Formula, Symmetry, Case, Method, Remark, Result, experimental value
Cd3SbAs, No. 67, -, DFT-PBEsol, -, density of states within about 0.2 eV of the Fermi energy 0.272 states/eV per atom, -
ordered InP0.75As0.25, No. 8, -1% biaxial strain in the (010) plane, AM05, -, calculated band-gap energy 0.4 eV, -
ordered Al0.5Ga0.5As, No. 6, -, PBE+D3(BJ), -, calculated smallest direct gap 0.908 eV, -
In2NP, No. 156, "+1.6% uniaxial strain along [1-100], other dimensions held", MACE-MPA-0 (machine-learned potential), -, strain energy 2.052 meV per atom; σ_uniaxial (tensile > 0) 1.973 GPa, -
magnesium tin nitride (MgSnN2), No. 156, -, DFT-r2SCAN, -, average volume per atom 14 A^3/atom, -
SrCaSn2O6, I-42m, -, DFT (LDA), without LO-TO splitting, ω_max(Γ) 772 cm⁻¹, -
CuInO2, P4mm, -, SevenNet-0 (machine-learned potential), -, average volume per atom 14 A^3/atom, CuInO2 (R-3m): volume = 13.60 Å³/atom (diffraction)
ordered ZrS0.5Se1.5, No. 164, P-3m1 order with 25% unlike pairs, GFN1-xTB (tight binding), doubtful: it relaxed to a cell whose proportions differ from the given one's by over 8%, Hill-averaged shear modulus GH 16.19 GPa; Young's modulus (Voigt–Reuss–Hill average) 42.98 GPa; highest Γ-point phonon frequency of the simulation cell 254.8 cm⁻¹; energy relative to the P3m1 ordering -0.203 meV per atom, -
PdNi3Ge2Si2, Pm, -, DFT-PBEsol, -, lattice parameter along the a axis 5.336 Å; b 3.408 Å; lattice constant c 5.814 Å; volumetric mass density 7.601 g cm⁻³; average nearest-neighbor distance 2.325 Å; conventional-cell β 90.44 deg, -
Ba2ZrSnO6, Fm-3m, -, DFT-r2SCAN, -, electron band mass 0.45 m0, -
NiPd, No. 166, -, WC, -, density of states within about 0.2 eV of the Fermi energy 1.652 states/eV per atom; mean magnitude of the group velocity on the Fermi surface 2.829 10⁵ m/s; near-EF spin polarization -77.20 %; maximum spin magnetic moment on a single atom 0.849 μB, -
MoIr, R-3m, -, SevenNet-0 (machine-learned potential), -, average volume per atom 15 A^3/atom, MoIr (Pmma): volume = 14.64 Å³/atom (diffraction)
CdS, -, sheet, WC, -, electron band mass 0.50 m0, -
PbZnTe2, No. 166, -, DFT-PBEsol, -, E_form -0.2 eV/atom, -
Co3NiSi8, No. 221, "+2% uniaxial strain along [110], other dimensions held", DFT-r2SCAN, -, average nearest-neighbor distance 2.308 Å; shortest Co–X distance (X in the first shell) 2.306 Å; longest Co bond length in the first coordination shell 2.321 Å, -
antimony (Sb), No. 65, -, PET-MAD-S 1.6 (machine-learned potential), -, average volume per atom 29 A^3/atom, "Sb (R-3m): volume = 29.99 Å³/atom (78 K, diffraction)"
Na2MnZnSb2, No. 115, -, DFT-PBE, -, directionally averaged hole effective mass (harmonic mean) 0.212 m0; maximum spin magnetic moment on a single atom 3.802 μB, -
WSiC2, No. 156, -, DFT-PBEsol, -, stiffness matrix element C33 513.5 GPa; stiffness matrix element C44 50.85 GPa, -
SnSi11, No. 115, -, PET-OMat-S (machine-learned potential), -, "stiffness matrix element C44 63.37 GPa; νH 0.227; theoretical Vickers hardness (Hv, empirical model) 8.107 GPa; longitudinal wave velocity of the polycrystalline aggregate 7.432 km/s; speed of sound (shear waves, polycrystal) 4.416 km/s; Debye temperature derived from elastic moduli 523.6 K", -
Hf2SnSiO8, No. 119, -1% biaxial strain in the (100) plane, HSE06@PBE, -, calculated smallest direct gap 5.264 eV, -
Sc2MnSiN4, No. 187, -, DFT-PBE, -, average volume per atom 12 A^3/atom, -
ordered In0.25Al0.75N, No. 156, -3.6% uniaxial strain along [0001], DFT-PBEsol, without LO-TO splitting, ω_max(Γ) 824 cm⁻¹, -
CsCl-type ruthenium aluminide, -, +2.4% biaxial strain in the (001) plane, DFT-r2SCAN, -, density of states within about 0.2 eV of the Fermi energy 0.765 states/eV per atom; mean magnitude of the group velocity on the Fermi surface 5.702 10⁵ m/s; strain energy 16.41 meV per atom; mean biaxial stress (tension positive) 8.145 GPa, -
ordered Si0.5Ge0.5, No. 186, -3% biaxial strain in the (0001) plane, GFN1-xTB (tight binding), without LO-TO splitting, ω_max(Γ) 481 cm⁻¹, "Si0.5Ge0.5 (diamond-type random alloy, Fd-3m): highest zone-centre phonon = 490 cm⁻¹ (film, 300 K, Raman scattering)"
LaYCr2O6, No. 146, -, DFT-PBE, -, magnetic moment per atom 0.0 Bohr magnetons per atom, -
TaTiN2, P-6, -, PET-OMat-S (machine-learned potential), -, average volume per atom 11 A^3/atom, -
CrMnB8, No. 12, -, PET-OMat-S (machine-learned potential), without LO-TO splitting, ω_max(Γ) 925 cm⁻¹, -
Al2B4N5As, P3m1, -, PBE+D3(BJ), -, lattice parameter along the a axis 2.592 Å; lattice constant c 21.95 Å; volumetric mass density 3.149 g cm⁻³; average nearest-neighbor distance 1.683 Å; shortest Al–X distance (X in the first shell) 1.825 Å; longest Al bond length in the first coordination shell 2.274 Å, -
Ta2NbMoC3, No. 160, at 10 GPa, DFT-PBEsol, -, average volume per atom 11 A^3/atom, -
InAl5P6, No. 8, -3% uniaxial strain along [010], GFN1-xTB (tight binding), -, strain energy 6.201 meV per atom; σ_uniaxial (tensile > 0) -3.027 GPa, -
GeSiO4, I-4, -2% biaxial strain in the (001) plane, DFT-PBEsol, doubtful, average nearest-neighbor distance 1.661 Å, -
FeCoB2, No. 26, -3.6% biaxial strain in the (001) plane, DFT-PBEsol, doubtful, strain energy 31.43 meV per atom, -